When Mo_Ti in tetragonal Mg2TiO4 (1 in 4) is calculated with PBEsol, the calculated maximum gap around the Fermi energy is 2.648 eV and the calculated gap between the highest occupied and lowest unoccupied levels is 0.000 eV.
When Bi_Te in cubic Au3NbTe4 in P-43m (1 in 16) is calculated with HSE06, the calculated maximum gap around the Fermi energy is 1.336 eV and the calculated gap between the highest occupied and lowest unoccupied levels is 0.000 eV.
When trigonal Ga18TeSe11S6 in P31m is calculated with evGW0@PBEsol, the calculated maximum gap around the Fermi energy is 1.973 eV and the calculated gap between the highest occupied and lowest unoccupied levels is 1.973 eV.
We ran HSE06 on Zn_In (site 2 of 3) in orthorhombic InGaN2 in Amm2 (1 in 8) and found that its calculated maximum gap around the Fermi energy is 1.294 eV and its calculated gap between the highest occupied and lowest unoccupied levels is 0.000 eV. Experimentally, In0.5Ga0.5N (alloy, wurtzite, P63mc) has a band gap of 1.75 eV (film, 295 K, optical absorption).
We ran TASK on Au_Cd in tetragonal MgCdHg2Te4 in P-42m (1 in 4) and found that its calculated maximum gap around the Fermi energy is 0.887 eV and its calculated gap between the highest occupied and lowest unoccupied levels is 0.000 eV.
We ran r²SCAN on P_Se (site 2 of 4) in trigonal Cd5ZnSe4Te2 in P3m1 (1 in 16) and found that its calculated maximum gap around the Fermi energy is 0.894 eV and its calculated gap between the highest occupied and lowest unoccupied levels is 0.000 eV.
We ran r²SCAN on triclinic B24AuSi7 in P1 (far pair) and found that its calculated maximum gap around the Fermi energy is 0.320 eV and its calculated gap between the highest occupied and lowest unoccupied levels is 0.000 eV.
We ran HSE06 on Na_Ca (site 3 of 3) in CaGeO3 wollastonite in P-1 (1 in 6) and found that its calculated maximum gap around the Fermi energy is 4.021 eV, its calculated gap between the highest occupied and lowest unoccupied levels is 1.097 eV, its cell spin magnetic moment is 1 μ_B and its maximum site-projected spin moment is 0.638 μ_B.